Simulation summary

r²SCAN run on niobium monoarsenide (I4₁md, #109) (remark: doubtful) finished: elastic stiffness c44 = 80.48 GPa, Poisson's ratio (Voigt–Reuss–Hill average) = 0.274, polycrystalline P-wave velocity = 6.090 km/s, transverse elastic wave velocity in the polycrystal = 3.400 km/s, θD from the mean sound velocity = 433.3 K [observed: Debye temperature 450 K (Weyl semimetal phase, single crystal, calorimetric, thermal relaxation calorimetry)]
PBE run on TiBiFe2O6 (R3), -2.25% uniaxial strain along [11-20] (remark: doubtful: the cells may differ in a second way, such as a distortion that only some of them made, so their differences needn't come from the stated change) finished: magnetization M = 0.04 μB/atom
GFN1-xTB (tight binding) run on SnGeBi₄Te₈ (C2/m, #12), -0.75% biaxial strain in the (001) plane (remark: doubtful: it relaxed to a cell whose proportions differ from the given one's by over 8%) finished: energy difference ΔE with respect to the unstrained lattice = 0.423 meV atom⁻¹, average in-plane stress (σxx + σyy)/2 (tensile > 0) = -0.337 GPa
PET-OMat-S (machine-learned potential) run on Cr₂ZnTe₄ (Fd3̄m, #227) finished: bulk modulus B0 = 51 GPa